PET-OMat-S (machine-learned potential) gives Ca₂PdPtAu₂Al₄ (#38) an atomic volume of 20.0 Å3/atom.
PET-MAD-S 1.6 (machine-learned potential) predicts that Ag₂GeS₃ (#36) (uniaxial [010] strain of -1.2%) has an E_strain of 0.391 meV per atom and a uniaxial normal stress (compression negative) of -0.451 GPa.
HSE06+D3(BJ) gives NbMoS4 (R3m) (+3% shear strain between [11-20] and [1-100]) a calculated electronic band gap of 0.00 eV.
DFT (LDA) gives Mn3Pt (Pm-3m) (remark: not the ground state) a density of states N(E) averaged over approximately EF ± 0.2 eV of 1.495 states/eV per atom, an average electron speed at the Fermi level of 3.061 10⁵ m/s, a spin polarisation in the vicinity of the Fermi level of 8.29 % and a largest on-site spin moment of 0.273 μ_B. Experimentally, it has an ordered moment of 3 μB (for Mn, give or take 0.3, at 77 K, by neutron diffraction, on a powder).